Formula, Symmetry, Case, lab value, Functional, Remark, Result
orthorhombic GeSiO₄, "Cmmm, No. 65", +1.2% uniaxial strain along [100], -, DFT (PBEsol), -, volume per atom 8.7 A^3/atom
monoclinic W₇Nb, "P2/m, No. 10", -, -, GFN1-xTB (tight binding), -, volume per atom 16.8 A^3/atom
tetragonal Al₆NbTa, "P4/mmm, No. 123", -, -, DFT (PBEsol), -, volume per atom 15.6 A^3/atom
tetragonal Nb₂TaB₂, "P4/mbm, No. 127", "+4.5% biaxial strain in the (001) plane, other dimensions held", -, revTPSS, -, computed bandgap 0.00 eV
orthorhombic AgMo, "Pmma, No. 51", -, -, EAM (force field), -, lowest Γ-point phonon frequency excluding acoustic modes (imaginary reported as negative) 61.46 cm-1
orthorhombic GaCoMgO₄, "Imma, No. 74", -, -, PBE+U, -, lattice parameter a 5.860 Å; b lattice parameter 5.888 Å; cell parameter along the c axis 8.318 Å
scotlandite (PbSO₃), -, "+2.25% biaxial strain in the (010) plane, other dimensions held", -, PET-MAD-S 1.6 (machine-learned potential), -, strain energy per atom 5.925 meV/atom; mean biaxial stress (tension positive) 2.566 GPa
Sb2SeTe2, -, "sheet, -3% biaxial strain in its plane", -, DFT (PBEsol), doubtful, ionisation energy 4.60 eV
Co5Ge2Si3, P4/mmm, +1.5% biaxial strain in the (001) plane, -, DFT (PBEsol), -, net magnetization 0.26 μ_B/atom
tetragonal VNb₄N₅, "I4/m, No. 87", -, -, DFT (PBEsol), -, lattice parameter a 6.860 Å; cell parameter along the c axis 4.316 Å; theoretical density 8.053 g/cc; average nearest-neighbor distance 2.118 Å
cubic Na₃OCl, "Pm3̄m, No. 221", -1% biaxial strain in the (111) plane, unstrained Na3OCl (Pm-3m): volume 18.18 Å³/atom (diffraction), PBEsol+D3(BJ), -, volume per atom 16.9 A^3/atom
tetragonal NiO, "P4/nmm, No. 129", -, "NiO (bunsenite, Fm-3m): density 6.67 g/cm³", rev-vdW-DF2, -, theoretical density 5.982 g/cc; average nearest-neighbor distance 1.901 Å; lattice parameter a 3.718 Å; cell parameter along the c axis 3.000 Å; avg. NN distance at the Ni site (4 neighbors) 1.901 Å